DFT results

WC run on PbZn2S2Se (space group P3m1), using the HgZn2S2Se cell parameters finished: calculated minimum direct band gap = 1.288 eV
HSE06@PBE run on ZnCdGaAl3O8 (space group R3m), under biaxial strain of +1.5% in the (0001) plane, other dimensions fixed finished: calculated minimum direct band gap = 4.393 eV
SCAN run on ordered Hf0.5Zr0.5O2 (space group P-4m2) finished: calculated minimum direct band gap = 4.896 eV
HSE06@PBE run on MgHgSeTe (space group R3m) finished: calculated minimum direct band gap = 1.017 eV
PBE0@PBE run on LiI (space group P6_3mc) finished: calculated minimum direct band gap = 6.146 eV [measured: LiI (P63mc): optical gap = 6.12 eV (film, exciton spectrum)]
PBE+D3(BJ) run on In8Te2Se3S3 (space group P3m1), ε_[1-100] = +0.8%, uniaxial (remark: doubtful: the gap is so narrow that the bands may be crossed or inverted) finished: calculated minimum direct band gap = 0.102 eV
PBE+D3 run on Ga4AlNAs4 (space group I-4m2) (remark: doubtful: the gap is so narrow that the bands may be crossed or inverted) finished: calculated minimum direct band gap = 0.140 eV
HSEsol run on LiAgO (space group I4/mmm), started as I-4m2 finished: calculated minimum direct band gap = 2.902 eV